First-principles data

UPd2Al3 in P6/mmm | PBEsol+D3(BJ) (remark: not the ground state) | N(E) within ~0.2 eV of EF 1.420 states/eV per atom | spin polarization near the Fermi level 70.95 % | highest spin magnetic moment among all atomic sites 1.971 μ_B; vs observed: ordered moment 0.85 μB (hexagonal, for U)
Fe2NiB in I-4, +1% uniaxial strain along [001] | r2SCAN | unit cell dimension a 8.520 Å | unit-cell edge length c 4.276 Å | theoretical density 7.755 g cm⁻³ | ⟨dNN⟩ 2.129 Å | shortest B–X distance (X in the first shell) 2.115 Å | longest B–X distance (X = first-shell neighbor) 2.242 Å
PuAl₃ in Pm3̄m, cubic | HSE06 (remark: not the ground state) | computed electronic band gap 0.00 eV
Ga₃Al₂P₄Sb in R3m, rhombohedral, under biaxial strain of -0.75% in the (112̄0) plane | LDA (remark: doubtful: the gap is so narrow that the bands may be crossed or inverted) | computed lowest direct bandgap 0.033 eV